K2NbCl6 in P-3m1, (10-10) surface, 11.9 Å film by PBEsol+DMFT -> largest lasting magnetic moment of any d shell in the paramagnetic regime 0.919 Bohr magnetons, largest instantaneous d-electron local moment 1.593 Bohr magnetons
pyrite-type F2Fe by r2SCAN meta-GGA -> maximum spin magnetic moment on a single atom 3.728 Bohr magnetons [observed: F2Fe (rutile, P42/mnm): ordered moment 3.93 μB (single crystal, for Fe, high-energy nonresonant magnetic x-ray diffraction)]
CdMgS3Zn in Imm2 by SOGGA11-X -> theoretical band gap 4.99 eV
Ag2Al6Ga in C2/m by HSE06 hybrid DFT (remark: doubtful: it includes the strain energy of another functional's geometry) -> formation energy 0.04 eV atom⁻¹
Li3Nb4O12Sr in Im-3, neutral Li vacancy defect, 40-atom supercell, referenced to the pure elements by r2SCAN-L (remark: doubtful: it includes the strain energy of another functional's geometry) -> defect formation enthalpy ΔH_f 2.17 eV
IrPtSi2Y(100) slab in P4/nmm, 8.2 Å thick film by GGA-PBEsol -> surface formation energy 1.93 J/m²
bcc V(10-11) slab, 10.2 Å thick film by PET-OMat-S (machine-learned potential) -> surface formation energy 2.38 J/m² [observed: V (bcc, Im-3m): mean surface energy 2.5 J/m²]
CuNi2Zr in I4/mmm by GGA-PBEsol -> lowest zone-center optical phonon frequency (negative if imaginary) 144.9 cm-1
HgS2Sn(11-20) slab in P-3m1, 7.3 Å thick film by TM (remark: doubtful: it includes the strain energy of another functional's geometry) -> surface formation energy 0.42 J/m²
Rb4BeP2 in R-3m, (11-20) surface, 5.7 Å film by r2SCAN+SOC (remark: doubtful: it includes the strain energy of another functional's geometry) -> surface formation energy 0.23 J/m²
NaRhSe2 in R-3m by SCAN -> hole conductivity effective mass (directional harmonic mean) 1.673 mₑ
Al3InLa2Pd4 in C222, neutral Pd-on-Al antisite (4-fold site), 30-atom supercell, referenced to the pure elements by HSE06 hybrid DFT (remark: doubtful: it includes the strain energy of another functional's geometry) -> defect formation enthalpy ΔH_f 0.08 eV